First-principles data

When CaAl2 (Fd-3m) is measured, the formation enthalpy is -100 kJ/mol. With PBEsol, we obtain for C15 CaAl2 a ΔHf of -0.34 eV atom⁻¹.
Calculations on Cu4In3AlO8 [C2/m] ((001) in-plane biaxial strain of +0.75%) with PBEsol (remark: doubtful) yield a hole effective mass (harmonic mean over directions) of 3.334 m_e.
Calculations on WVO4 [I-4m2] with PET-OMat-S (machine-learned potential) yield an arithmetic mean of the Voigt and Reuss shear moduli of 52.64 GPa, a Young's modulus (Voigt–Reuss–Hill average) of 142.8 GPa, a single-crystal elastic constant C11 of 321.4 GPa, a single-crystal elastic constant C12 of 160.2 GPa, a single-crystal elastic constant C13 of 98.84 GPa and a single-crystal elastic constant C33 of 200.2 GPa.
Calculations on In2Ga3Al3N8 [Pm] with LDA (remark: doubtful: it includes the strain energy of another functional's geometry) yield a ΔHf of -0.94 eV atom⁻¹.
Calculations on HgZnSTe [R3m] (at 8 GPa) with Stillinger-Weber (force field) (remark: without LO-TO splitting) yield a highest phonon wavenumber at q = 0 (without LO–TO splitting) of 433 cm⁻¹.
With r²SCAN, we obtain for ScAl3O6 [Cm] (+3.6% biaxial strain parallel to (100), zero out-of-plane strain) a mean nearest-neighbour distance of 1.845 Å, a smallest first-neighbour distance of aluminum of 1.784 Å and a largest Al–ligand distance in the first coordination shell of 2.145 Å.
Calculations on HfW2N3 [I4/mmm] with MACE-MPA-0 (machine-learned potential) yield a ΔHf of -0.66 eV atom⁻¹.
With MEAM (force field), we obtain for CoFe [P-6m2] ((0001) in-plane biaxial strain of -0.5%) a strain energy of 0.611 meV atom⁻¹ and a direction-averaged in-plane stress σip (positive for tension) of -1.732 GPa.
With MACE-MPA-0 (machine-learned potential), we obtain for Cu4SnSiO8 [P2/m] a lowest zone-centre optic mode frequency (negative when imaginary) of 46.54 cm⁻¹.
With PBE, we obtain for HfTa5N6 [P-6m2] a ΔHf of -1.14 eV atom⁻¹.
As measured, BeSiN2 (Pna21) at ambient pressure has a volume of 8.36 Å³/atom (diffraction). Calculations on orthorhombic BeSiN2 [Pna21] (at 2.5 GPa) with PBE yield an atomic volume of 8.4 Å³/atom.
With PBE, we obtain for NaLiHg [P-6m2] a θD from the mean sound velocity of 140.6 K.